Simulation summary

| Compound | Symmetry | Case | Theory | Remark | Result | expt. |
|---|---|---|---|---|---|---|
| CdZn5Se6 | P-4m2 | - | r2SCAN | - | calculated energy gap 1.6 eV | CdZn5Se6 (alloy, F-43m): band gap = 2.43 eV (295 K, free-exciton photoluminescence) |
| MgGa5 | P-62m | - | PBEsol | - | average volume per atom 18 Å3/atom | - |
| ScPt2Si2 | I4/mmm | - | SevenNet-l3i5 (machine-learned potential) | - | average volume per atom 17 Å3/atom | - |
| Zr4InSnN2 | P-6m2 | - | vdW-DF3-opt2 | - | average volume per atom 17 Å3/atom | - |
| MoFeCoPb | F-43m | - | r2SCAN | - | magnetization M 0.8 μB/atom | - |
| Ni3PtN | Pm-3m | - | r2SCAN | doubtful | enthalpy of formation 0.0 eV/atom | - |
| ordered Pt3Si0.5Ge1.5 | C2/m | +1.6% uniaxial strain along [100] | vdW-DF2 | - | average volume per atom 18 Å3/atom | - |
| Sc5SbBi4 | Immm | - | PBEsol | - | θ_D from elastic constants 237.2 K | - |
| LaPtNiGa | R3m | - | PBEsol | without LO-TO splitting | highest Γ-point phonon frequency 228 cm-1 | - |
| ordered AlP0.5As0.5 | Pmc2_1 | on the lattice of Al2PSb | PBEsol+D3(BJ) | - | calculated energy gap 1.5 eV | - |
| CaLaZnTaO6 | Cm | - | PBEsol | - | θ_D from elastic constants 405.1 K | - |
| rhombohedral Sb2Te3 | R-3m | +1.2% shear strain between [1-100] and [11-20] | vdW-DF2 | without LO-TO splitting | highest Γ-point phonon frequency 147 cm-1 | unstrained Sb2Te3 (rhombohedral, R-3m): highest zone-centre phonon = 165 cm⁻¹ (Raman spectroscopy) |
| AlB2P3 | P3m1 | -0.75% uniaxial strain along [0001] | r2SCAN | - | lowest zone-center optical phonon frequency (negative if imaginary) 122.3 cm-1 | - |
| Ru5Si | P2/m | - | HSE06 | - | average volume per atom 13 Å3/atom | - |
| TiTaNb4N6 | P-6m2 | - | r2SCAN+SOC | - | average volume per atom 10 Å3/atom | - |
| MgZrF6 | C2/m | - | WC | - | enthalpy of formation -3.7 eV/atom | - |
| ordered Hf0.5Ti0.5O2 | I4_1md | +3.6% uniaxial strain along [001], other dimensions held | HSE06 | without LO-TO splitting | highest Γ-point phonon frequency 789 cm-1 | - |
| GeS2 | Fdd2 | - | DD-RSH-CAM | - | calculated energy gap 4.6 eV | GeS2 (phase not stated): band gap = 3.4 eV |
| ZnTlAlSe3Te | P1 | - | HSE06 | without LO-TO splitting | highest Γ-point phonon frequency 353 cm-1 | - |
| Sr3ZnCuO5 | Imm2 | - | MACE-MPA-0 (machine-learned potential) | - | modulus of rigidity (Hill average) 53.69 GPa; Hill-averaged Young's modulus 136.4 GPa; Γ-point frequency of the computational cell's topmost phonon branch 516.5 cm-1; Voigt-Reuss-Hill Poisson ratio ν_VRH 0.270; polycrystalline longitudinal sound velocity 5.643 km s⁻¹; isotropic aggregate V_S 3.167 km s⁻¹ | - |
| Li2BaTiO4 | I-42m | +1.5% uniaxial strain along [001] | rigid-ion Morse (force field) | - | elastic strain energy 0.810 meV atom⁻¹; σ (uniaxial, tension positive) 1.272 GPa | - |
| Ca2Ti2SnSiO10 | C2 | +2.25% biaxial strain in the (010) plane, other dimensions held | DSH | - | calculated energy gap 5.7 eV | - |
| NbS | P-6m2 | +2% biaxial strain in the (10-10) plane, other dimensions held | PBEsol | - | lowest zone-center optical phonon frequency (negative if imaginary) 336.4 cm-1 | - |
| Na3SH | Pm-3m | - | LDA | - | Voigt-Reuss-Hill Poisson ratio ν_VRH 0.202; polycrystalline longitudinal sound velocity 5.826 km s⁻¹; isotropic aggregate V_S 3.562 km s⁻¹; θ_D from elastic constants 464.9 K | - |
| CaZnSi | Cmcm | - | r2SCAN+D4 | - | average volume per atom 21 Å3/atom | - |
| MnNi5Sn2N2 | I4/mmm | - | SevenNet-l3i5 (machine-learned potential) | - | average volume per atom 12 Å3/atom | - |
| Sr2TeI2 | P-3m1 | +1% biaxial strain in the (0001) plane | HSE06+D3 | - | lattice parameter along the a axis 4.804 angstrom; c lattice constant 10.90 angstrom; ρ_calc 4.241 g/cm3; mean NN distance 3.302 angstrom; smallest first-neighbour distance of strontium 3.285 angstrom; d_max from Sr to its first coordination shell 3.367 angstrom | - |
| Hf2AlC | R3m | - | HSE12 | - | lowest zone-center optical phonon frequency (negative if imaginary) 141.6 cm-1 | - |
| As4SiS8 | F-43m | - | r2SCAN+D4 | - | calculated energy gap 1.2 eV | - |
| YAu2 | I4/mmm | - | PBEsol | without LO-TO splitting | highest Γ-point phonon frequency 173 cm-1 | - |
| MAX-phase Nb2GaC | - | +0.8% biaxial strain in the (10-10) plane | PBEsol | - | lowest zone-center optical phonon frequency (negative if imaginary) 80.71 cm-1 | - |
| Hg2Sn2Bi3As | C2 | - | PET-OMAD-S (machine-learned potential) | - | bulk elastic modulus 26 GPa | - |